Calculated properties

When a two-dimensional crystal of ZrTe$_5$ (zirconium pentatelluride) is calculated with GGA-PBEsol, the work function Φ is 4.45 eV. When BaPb$_2$Ti$_3$O$_9$ (Cmmm) is calculated with r2SCAN meta-GGA, the volumetric mass density is 7.487 g/cm³, the ⟨d$_{NN}$⟩ is 2.137 Å, the lattice constant a is 5.600 Å, the unit cell dimension b is 16.79 Å, the length of lattice vector c is 3.960 Å and the average distance from the Pb site to its 12 nearest neighbors is 2.794 Å. We ran GGA-PBE on ordered Hf$_{0.5}$Ti$_{0.5}$N (P4/mmm) (in the HfZrN$_2$ lattice) and found that its bulk elastic modulus is 165 GPa. When PbS (lead(II) sulfide) (P6$_3$mc) is calculated with DFT-LDA (remark: without LO-TO splitting), the highest-frequency Γ mode without LO–TO splitting is 246 cm-1. When PbS (Fm-3m) is measured, the highest zone-centre phonon is 65.04 cm⁻¹ (300 K, zone-centre TO phonon). We ran PET-OMat-S (machine-learned potential) on HfTiB2 (Pmc21) (-4.5% biaxial strain in the (001) plane, other dimensions held) and found that its E$_{strain}$ is 81.83 meV per atom and its average in-plane stress (σ$_{xx}$ + σ$_{yy}$)/2 (tensile > 0) is -27.18 GPa. When Ni$_3$Ga$_2$Sn$_2$ (Cm) (-1% uniaxial strain parallel to [100]) is calculated with MACE-MPA-0 (machine-learned potential), the E$_{strain}$ is 0.434 meV per atom and the stress along the uniaxial loading direction (positive for tension) is -0.836 GPa. We ran rigid-ion Morse (force field) on ordered Sr$_{0.5}$Ca$_{0.5}$TiO$_3$ (P4/mmm) (at a pressure of 7.5 GPa) and found that its atomic volume is 11.3 Å^3/atom. We ran LAK on NiPdSi$_2$ (P2$_1$) (+1.5% (100) biaxial strain) and found that its N(E) within ~0.2 eV of E$_F$ is 0.243 states/eV per atom. When stannite Ag$_2$ZnSnTe$_4$ is calculated with MACE-MPA-0 (machine-learned potential), the Hill-averaged shear modulus G$_H$ is 10.53 GPa, the VRH Young's modulus is 28.75 GPa, the second-order elastic constant C$_{11}$ is 41.61 GPa, the second-order elastic constant C$_{12}$ is 31.47 GPa, the second-order elastic constant C$_{13}$ is 31.63 GPa and the second-order elastic constant C$_{33}$ is 47.81 GPa. We ran PBEsol+D3(BJ) on MgCdZn2S4 (Pm) and found that its theoretical E$_{gap}$ is 1.76 eV. We ran GGA-PBE on ordered Si$_{0.5}$Ge$_{0.5}$ (R3m) and found that its theoretical E$_{gap}$ is 0.50 eV. As measured, Si0.5Ge0.5 (alloy, amorphous) has an optical gap of 1.43 eV (film, hydrogenated a-Si,Ge:H, about 50 at.% Ge, magnetron sputtered, Tauc plot). We ran PET-OMat-S (machine-learned potential) on ZrTaSi$_4$ (F222) and found that its frequency of the lowest Γ-point optical mode (negative values denote imaginary frequencies) is 148.0 cm-1. When ordered MoS$_{1.5}$Se$_{0.5}$ (P3m1) is calculated with LAK (remark: doubtful: it includes the strain energy of another functional's geometry), the ΔH$_f$ is -0.85 eV/atom. When cubic cadmium selenide (F-43m) is calculated with GGA-PBE (remark: without LO-TO splitting), the highest-frequency Γ mode without LO–TO splitting is 156 cm-1. In experiments on it, the zone-centre TO phonon is 169 cm⁻¹ (zincblende, 300 K). We ran GGA-PBEsol on calcite-type sodium nitrate (at a pressure of 2 GPa) and found that its electron effective mass m* is 2.49 m_e. When Ge2S3Se (P3m1) is calculated with PBE+D3(BJ), the volumetric mass density is 4.459 g/cm³, the ⟨d$_{NN}$⟩ is 2.447 Å, the lattice constant a is 3.451 Å, the length of lattice vector c is 11.57 Å and the average distance from the Ge site to its 6 nearest neighbors is 2.457 Å.